Simulation summary

At the DFT-r2SCAN level, NaSrAs (P6̄2m) shows a calculated density of 3.80 g/cm³, an energy above the convex hull of competing phases of -74 meV per atom and a cohesive energy of 2.98 eV/atom.
According to r2SCAN+rVV10, Mg₂CdTe₃ (P4₂/mmc) has a rigidity modulus of 7 GPa and a modulus of elasticity of 19 GPa.
According to r2SCAN+U, AcCoO3 (Imma) has a calculated density of 9.19 g/cm³, an energy above the convex hull of competing phases of -64 meV per atom and a D(E_F) of 0.11 per eV per atom.
At the r2SCAN+D4 level, the GaSeBr(112̄2) surface (P3m1) shows a surface formation energy of 0.4 J/m².
At the DFT-r2SCAN level, Sc₂Hf₃MoN₆ (C2/m) shows a ΔH_f of -1.8 eV/atom.
At the HSE06 with spin-orbit coupling where it matters, over all directions level, Mg₃ZnO₄ (Cmmm) shows an electron band mass of 0.33 mₑ.
According to DFT-r2SCAN, Ti₃BeGe₄Sb₂ (P4/nmm) has a volume of 17 Å³/atom.
According to RPBE, the NiZn₂(001) surface (Cmm2) has a non-dissociative H₂ adsorption energy with the RPBE functional of -0.11 eV.
According to r2SCAN+U, Lu₂MgNiO₆ (P2₁/c) has a net magnetization of 0.0 Bohr magnetons per atom.
According to r2SCAN+rVV10, Tl₃Nb₂Se₄ (R3m) has a ΔH_f of -0.8 eV/atom.
At the r2SCAN+rVV10 level, Ta₃InC₂ (P6₃/mmc) shows a calculated density of 13.60 g/cm³, an energy above the convex hull of competing phases of 20 meV per atom, a cohesive energy of 7.72 eV/atom and a D(E_F) of 0.10 per eV per atom.
According to r2SCAN+U, the (112) surface of Sc10V4O25 (I-4) (on: anion) has an energy of adsorption E_ad of H bound to an anion of -1.36 eV.
At the r2SCAN+rVV10 level, SrY₂Ga₂O₅S₂ (I4/mmm) shows a volume of 14 Å³/atom.
At the HSE06+D3 level, Cs₂AsSe₂ (C2/m) shows a volume of 37 Å³/atom.
According to DFT-r2SCAN, the Pt₄ZnGa₄Si₃(111) surface (P4̄2m) has a surface formation energy of 1.0 J/m².
At the DFT-HSE06 level, wolframite NiWO₄ shows a ΔH_f of -2.0 eV/atom. Experimentally, it has a formation enthalpy of -1127 kJ/mol, or -1.947 eV/atom.
According to r2SCAN+U+rVV10, Co5O8 (P-3m1) has a rigidity modulus of 59 GPa and a modulus of elasticity of 153 GPa.
At the DFT-r2SCAN level, LaAg₃₅ (P4/mmm) shows a computed band-gap energy of 0.0 eV.
At the DFT-r2SCAN level, Al23VTe12S24 (P1) (remark: the magnetic order is undecided) shows a largest atom-resolved magnetic moment of 1.73 μB, a μ_0M_s of 0.02 T and an E(lowest non-FM order) − E(FM) of 0.0 meV per magnetic atom.
At the r2SCAN+rVV10 level, Pb₁₈Ti₅WO₃₆ (Cm) (spin-paired calculation) shows a computed band-gap energy of 1.2 eV.
According to r2SCANh, Sr₂CdGe₃(PO₄)₆ (Cm) has a computed band-gap energy of 5.5 eV.
At the DFT-r2SCAN level, pyrochlore Lu₂V₂O₇ shows a calculated density of 7.72 g/cm³, an energy above the convex hull of competing phases of 45 meV per atom and a cohesive energy of 6.66 eV/atom.
At the DFT-PBEsol level, the (11-22) surface of LaNi2Ir3 (P6/mmm) (no spin) shows a surface formation energy of 2.5 J/m².
At the DFT-r2SCAN level, the RuGe(210) surface (Pm3̄m) shows a work function Φ of 4.6 eV.